Simulation summary

r²SCAN gives Ge2W (space group No. 139) a volume per atom of 15 Å^3/atom.
HSE06+D3 predicts that tungsten sulfide (WS2) (space group No. 187) has a volume per atom of 19 Å^3/atom. As measured, WS2 (R3m) has a volume of 17.74 Å³/atom (diffraction).
GGA-PBEsol predicts that ZnGa2GeO6 (space group R3) has a volume per atom of 10 Å^3/atom.
LAK gives ZrIr2Au intermetallic (space group No. 123) a volume per atom of 17 Å^3/atom.